First-principles data

| Formula | Space group | System | measured | Method | Energy of formation [eV/atom] |
|---|---|---|---|---|---|
| YIn2Se4 | R-3m | - | - | rev-vdW-DF2 | -0.9 |
| orthorhombic GeTe | - | - | GeTe (R3m): formation enthalpy = -7.8 kcal/mol (298 K) | HSE06+D3 | -0.1 |
| V3GaN | Cmcm | nonmagnetic calculation | - | DFT (r2SCAN) | -0.8 |
| KAsS2 | P1 | nonmagnetic calculation | - | DFT (r2SCAN) | -0.8 |
| SrMg11Cu | C2/m | - | - | DFT (r2SCAN) | 0.0 |
| Al3BC3 | P63/mmc | - | - | r2SCAN+rVV10 | -0.2 |
| Al15TiW8O48 | P312 | - | - | DFT (r2SCAN) | -2.8 |
| In8Te12S3 | C2/c | - | - | r2SCAN+rVV10 | -0.5 |
| RbAlI3 | P21/c | - | - | r2SCAN+rVV10 | -1.1 |
| La8Hf15CoIr16 | P-4m2 | - | - | DFT (r2SCAN) | -0.9 |
| SrSbO3 | P21/c | - | - | DFT (r2SCAN) | -2.2 |
| Zr7Pd3 | P4/mmm | - | - | DFT (r2SCAN) | -0.4 |
| Ga7Re(BF4)8 | P1 | - | - | DFT (r2SCAN) | -2.5 |
| Zr2Zn | I4/mmm | - | - | DFT (r2SCAN) | -0.2 |
| cubic Laves phase ZrMo2 | - | - | formation enthalpy = -17.4 kJ/mol (powder, high-temperature direct synthesis calorimetry) | DFT (r2SCAN) | -0.1 |
| CoSbS | P213 | - | - | r2SCANh | -0.3 |
| alpha-Sr3(PO4)2 | R-3m | - | formation enthalpy = -987.3 kcal/mol (298 K) | DFT (r2SCAN) | -3.2 |
| CaNiGa4 | Cmcm | - | - | DFT (r2SCAN) | -0.4 |
| Nd3MgIn2 | P-3m1 | - | - | DFT (r2SCAN) | -0.5 |
| NaLi2Sb | Fm-3m | - | - | r2SCAN+rVV10 | -0.7 |
| Ag16Ga15SbTe8S24 | P1 | - | - | r2SCANh | -0.5 |
| TaZn2 | P63/mmc | - | - | DFT (r2SCAN) | -0.2 |
| Y2FeC2 | Pnma | - | - | r2SCAN+rVV10 | -0.3 |
| Mg2CdTeSe2 | P3m1 | - | - | r2SCAN+rVV10 | -1.1 |
| BaPd3Cu2 | P6/mmm | - | - | DFT (PBEsol) | -0.3 |
| Tm2S3 | P21/m | - | - | DFT (r2SCAN) | -2.4 |
| Li7Mg6 | R-3m | - | - | DFT (r2SCAN) | 0.0 |
| L10 FeAu | - | - | - | DFT (r2SCAN) | 0.1 |
| PtSnSi | R-3m | - | - | DFT (r2SCAN) | -0.4 |
| TiNb2C2 | C2/c | - | - | DFT (r2SCAN) | -0.7 |
| Zr9C4O2 | C2/m | - | - | DFT (r2SCAN) | -1.3 |
| NiAs-type RhTe | - | - | - | r2SCAN+rVV10 | -0.4 |